Benchmark for γ-Na2ZrF6

Volume
- calculated, PBE0: 13.58 Å³/atom
- calculated, r²SCAN: 13.15 Å³/atom
- experiment: 13.34 Å³/atom (diffraction)